Computed values

Q: What does r²SCAN give for Ti3Ir2CuGa2Al in Amm2?
A: The a-axis lattice constant is 2.980 Å, the lattice parameter b is 12.45 Å, the c-axis length is 7.156 Å, the calculated density is 9.486 g/cm³ and the average nearest-neighbor distance ⟨d$_{NN}$⟩ is 2.569 Å.

Q: What does HSE06 give for Na2AgCl3 in Immm?
A: The a-axis lattice constant is 4.001 Å, the lattice parameter b is 5.630 Å, the c-axis length is 11.92 Å, the calculated density is 3.219 g/cm³, the average nearest-neighbor distance ⟨d$_{NN}$⟩ is 2.811 Å and the shortest bond length from Cl to its first coordination sphere is 2.809 Å.

Task: estimate the r²SCAN result for Ta$_4$Au in Fmmm (-2% isotropic strain within the (010) plane).
Answer: a-axis lattice constant 3.363 Å, lattice parameter b 4.654 Å, c-axis length 22.32 Å, calculated density 17.51 g/cm³, average nearest-neighbor distance ⟨d$_{NN}$⟩ 2.781 Å and shortest bond length from Ta to its first coordination sphere 2.777 Å

Q: What does HSE06 give for Ga5PAs4 in I-4?
A: The a-axis lattice constant is 8.914 Å, the c-axis length is 5.638 Å, the calculated density is 5.036 g/cm³ and the average nearest-neighbor distance ⟨d$_{NN}$⟩ is 2.417 Å.

Task: estimate the PBEsol result for Re$_2$FeAl in Pmmm.
Answer: a-axis lattice constant 3.035 Å, lattice parameter b 4.186 Å, c-axis length 4.193 Å, calculated density 14.19 g/cm³, average nearest-neighbor distance ⟨d$_{NN}$⟩ 2.585 Å and avg. distance from Re to its 14 NNs 2.758 Å

Q: What does r²SCAN give for Ba3SrTaNbO9 in P3m1?
A: The a-axis lattice constant is 5.961 Å, the c-axis length is 7.606 Å, the calculated density is 6.510 g/cm³, the average nearest-neighbor distance ⟨d$_{NN}$⟩ is 2.173 Å and the avg. distance from Ba to its 9 NNs is 2.946 Å.

Task: estimate the r²SCAN result for SnGeSi in P3m1 (-1% biaxial strain in the (0001) plane).
Answer: a-axis lattice constant 4.132 Å, c-axis length 10.27 Å, calculated density 4.798 g/cm³, average nearest-neighbor distance ⟨d$_{NN}$⟩ 2.484 Å, shortest bond length from Si to its first coordination sphere 2.346 Å and maximum distance from Si to its first-shell neighbors 2.559 Å

Task: estimate the HSE06+D3 result for carbon disulphide (CS$_2$) in Cmce.
Answer: a-axis lattice constant 6.619 Å, lattice parameter b 5.604 Å, c-axis length 9.554 Å, calculated density 1.427 g/cm³, average nearest-neighbor distance ⟨d$_{NN}$⟩ 1.542 Å and shortest bond length from C to its first coordination sphere 1.542 Å
Measurements on it find a = 6.344, b = 5.524, c = 8.997 Å (single crystal, 143 K, single-crystal X-ray diffraction, on the paper's own axes) and a density of 1.554 g/cm³.

Task: estimate the r²SCAN result for hexagonal Fe$_3$Sn.
Answer: a-axis lattice constant 5.484 Å, c-axis length 4.353 Å, calculated density 8.384 g/cm³, average nearest-neighbor distance ⟨d$_{NN}$⟩ 2.545 Å, shortest bond length from Sn to its first coordination sphere 2.746 Å and maximum distance from Sn to its first-shell neighbors 2.784 Å
In the lab, it shows a = 5.46 Å (hP8).

Task: estimate the r²SCAN result for Ru$_2$Rh in P6$_3$/mmc.
Answer: a-axis lattice constant 2.705 Å, c-axis length 12.86 Å, calculated density 12.44 g/cm³ and average nearest-neighbor distance ⟨d$_{NN}$⟩ 2.621 Å

Q: What does r²SCAN give for L21 MnCo$_2$Al (+2.4% isotropic strain within the (111) plane)?
A: The a-axis lattice constant is 5.737 Å, the calculated density is 7.032 g/cm³, the average nearest-neighbor distance ⟨d$_{NN}$⟩ is 2.431 Å, the shortest bond length from Al to its first coordination sphere is 2.431 Å, the maximum distance from Al to its first-shell neighbors is 2.502 Å and the (111) out-of-plane strain is -0.814 %.
In the lab, unstrained MnCo2Al (Fm-3m) shows a = 5.756 Å.

Task: estimate the r²SCAN result for TiNbGaAl in Pmmm (-1% isotropic strain within the (100) plane).
Answer: a-axis lattice constant 3.964 Å, lattice parameter b 3.964 Å, c-axis length 4.047 Å, calculated density 6.201 g/cm³, average nearest-neighbor distance ⟨d$_{NN}$⟩ 2.803 Å and shortest bond length from Al to its first coordination sphere 2.803 Å

Task: estimate the r²SCAN result for LaInF$_6$ in Fm$\bar{3}$m.
Answer: a-axis lattice constant 8.814 Å, calculated density 3.568 g/cm³, average nearest-neighbor distance ⟨d$_{NN}$⟩ 2.108 Å, shortest bond length from F to its first coordination sphere 2.076 Å and maximum distance from F to its first-shell neighbors 2.331 Å

Q: What does r²SCAN+rVV10 give for SnGeBi$_2$Te$_5$ in R3m?
A: The a-axis lattice constant is 4.324 Å, the c-axis length is 54.96 Å, the calculated density is 6.982 g/cm³ and the average nearest-neighbor distance ⟨d$_{NN}$⟩ is 3.004 Å.

Task: estimate the r²SCAN result for NaH in P63/mmc.
Answer: a-axis lattice constant 3.318 Å, c-axis length 5.856 Å, calculated density 1.427 g/cm³, average nearest-neighbor distance ⟨d$_{NN}$⟩ 2.411 Å and avg. distance from Na to its 6 NNs 2.411 Å
As measured, NaH (Fm-3m) has a density of 1.363 g/cm³ (X-ray density).

Q: What does r²SCAN give for SnGe$_7$Si$_4$ in P1 (+0.8% isotropic strain within the (001) plane)?
A: The a-axis lattice constant is 6.992 Å, the lattice parameter b is 6.992 Å, the c-axis length is 6.925 Å, the calculated density is 4.448 g/cm³, the average nearest-neighbor distance ⟨d$_{NN}$⟩ is 2.424 Å and the shortest bond length from Sn to its first coordination sphere is 2.582 Å.